First-principles data

[PBE] LiFeNbO4 [Imma], +1.5% shear strain between [100] and [010]: largest local spin magnetic moment μ_spin = 3.615 μB, strain-induced change in total energy = 0.226 meV atom⁻¹, σ_shear = 0.422 GPa
[LDA] WReS2Se2 [P-6m2], at 2 GPa: largest local spin magnetic moment μ_spin = 0.000 μB, DOS spin polarization near EF = -5.58 %
[PBE+U] Mg5ZrCr4O15 [Pmm2]: largest local spin magnetic moment μ_spin = 2.120 μB
[PBE+U] KEuHfMoO6 [F-43m]: largest local spin magnetic moment μ_spin = 6.717 μB
[PBE] CoCl2, two-dimensional crystal: largest local spin magnetic moment μ_spin = 2.510 μB
[PBE] Y3Co6Sn5 [Immm]: largest local spin magnetic moment μ_spin = 1.370 μB
[r2SCAN] K2Ni3Se4O12 [C2/m]: largest local spin magnetic moment μ_spin = 1.690 μB
[r2SCAN] NiO [R-3m]: largest local spin magnetic moment μ_spin = 1.543 μB; vs experiment: ordered moment = 2 μB (rhombohedral, for Ni, neutron diffraction)
[r2SCAN] MnBi2Se4, two-dimensional crystal: largest local spin magnetic moment μ_spin = 4.330 μB
[r2SCAN] Ca5Mn4O12 [P-62m]: largest local spin magnetic moment μ_spin = 4.420 μB
[r2SCAN] Cr2SO4F2 [C2/c]: largest local spin magnetic moment μ_spin = 3.740 μB
[r2SCAN] HgCo5O8 [F-43m]: largest local spin magnetic moment μ_spin = 2.600 μB
[HSE06] Mn2AsBr [P3m1], at 1 GPa: largest local spin magnetic moment μ_spin = 4.109 μB
[PBE+U] EuRe2SiC [Cmcm]: largest local spin magnetic moment μ_spin = 6.620 μB
[r2SCAN] RbNa2CoO3 [Pmmn]: largest local spin magnetic moment μ_spin = 2.790 μB
[PBE+U] Ti2Fe4O9 [Cc]: largest local spin magnetic moment μ_spin = 4.270 μB
[HSE06] VHf2S3Se3 [P3m1]: largest local spin magnetic moment μ_spin = 1.412 μB
[HSE06] V2SSe3 [P3m1]: largest local spin magnetic moment μ_spin = 1.238 μB
[r2SCAN+rVV10] Mo2ReS6 [P3m1], at 1.5 GPa (remark: doubtful): largest local spin magnetic moment μ_spin = 0.775 μB
[PBE+U] MgFe6O8 [Fm-3m]: largest local spin magnetic moment μ_spin = 3.610 μB
[vdW-DF-cx] Na5CoSO2 [P4/mmm]: largest local spin magnetic moment μ_spin = 1.698 μB
[r2SCAN] NaCl-type FeN (remark: not the ground state; doubtful): largest local spin magnetic moment μ_spin = 3.113 μB
[PBEsol] WFeCu2Sb2 [P4mm], +1.5% uniaxial strain along [110]: largest local spin magnetic moment μ_spin = 1.811 μB, strain-induced change in total energy = 2.156 meV atom⁻¹, stress along the uniaxial loading direction (positive for tension) = 2.885 GPa
[PBEsol] VP2O7 [P2_1/c], -2.4% biaxial strain in the (001) plane: largest local spin magnetic moment μ_spin = 0.802 μB, strain-induced change in total energy = 5.775 meV atom⁻¹, half-trace of the in-plane stress tensor (compression negative) = -2.769 GPa
[PBE] Li2CoCl4 [Cmmm], +1.5% uniaxial strain along [010], other dimensions held: largest local spin magnetic moment μ_spin = 2.446 μB; vs experiment: unstrained Li2CoCl4 (low temperature orthorhombic, Cmmm): ordered moment = 2.19 μB (for Co, 3.5 K, neutron powder diffraction)
[r2SCAN] Cr2Sb2Ga2O9 [Pbam]: largest local spin magnetic moment μ_spin = 2.830 μB
[PBE+U] Fe4O3F5 [Cmcm] (remark: not the ground state): largest local spin magnetic moment μ_spin = 4.189 μB
[HSE06] LaV2BiO6 [R32]: largest local spin magnetic moment μ_spin = 1.821 μB
[PBE+U] VTaO4 [Cmmm]: largest local spin magnetic moment μ_spin = 1.877 μB
[PBE+U] Rb2EuTa2O7 [Cmcm]: largest local spin magnetic moment μ_spin = 6.720 μB
[r2SCAN+rVV10] MoVTe4 [P-6m2]: largest local spin magnetic moment μ_spin = 1.205 μB
[r2SCAN] Ca2CoTe3O9 [P-1]: largest local spin magnetic moment μ_spin = 2.670 μB